Calculated properties

Within BEEF-vdW, NaRbZnS₂ in P3m1, #156 is found to have a lowest zone-center optical phonon frequency (negative if imaginary) of 56.53 cm-1.

La2InFeO6 in R-3 was studied in HSE06 (remark: not the ground state), where its maximum local spin moment equals 4.171 μ_B.

TlGaPAs in R3m, #160 (using the InGaPAs cell parameters) was studied in PBEsol, where its lowest zone-center optical phonon frequency (negative if imaginary) equals 26.39 cm-1.

Within SevenNet-l3i5 (machine-learned potential), Sr3Ti2SnO9 in P-3m1 (-2.4% uniaxial strain along [11-20]) is found to have an energy difference ΔE with respect to the unstrained lattice of 5.440 meV per atom and a tension-positive uniaxial stress of -5.698 GPa.

Within PET-OMat-S (machine-learned potential), Cd₄MnSe₂Te₃ in Imm2, #44 (remark: not the ground state) is found to have a formation energy from the elements of -0.45 eV/atom.

HfNb₃Sn₂ in Amm2, #38 was studied in PET-OMat-S (machine-learned potential), where its atomic volume equals 20.0 Å³/atom.

Within rSCAN, Hg₃Te₂I₂ in I2₁3, #199 is found to have an atomic volume of 37.4 Å³/atom. Measurements on Hg3Te2I2 (C2/c) find a volume of 34.77 Å³/atom (diffraction).

Within HSE06, MgGa₂HfO₆ in R3, #146 ([112̄0] axis strained uniaxially by -1.2%) is found to have a calculated band gap of 5.45 eV.